Simulation summary

rev-vdW-DF2 run on SrCaP₄O₈ (space group Cm, No. 8) finished: electron band mass = 0.93 m_e
GGA-PBEsol run on Sr₄In₂N (space group I4₁/amd, No. 141) finished: calculated band gap = 0.00 eV
r2SCAN+rVV10 run on MnPdPtO₆ (space group P3̄1c, No. 163) finished: V/N = 11.0 Å³/atom
GGA-PBEsol run on orthorhombic magnesium silicon nitride, uniaxial [001] strain of +1.6%, laterally clamped finished: calculated minimum direct energy gap = 4.308 eV; vs expt.: MgSiN2 (Pna21): smallest direct gap 6.35 eV (film, optical transmittance)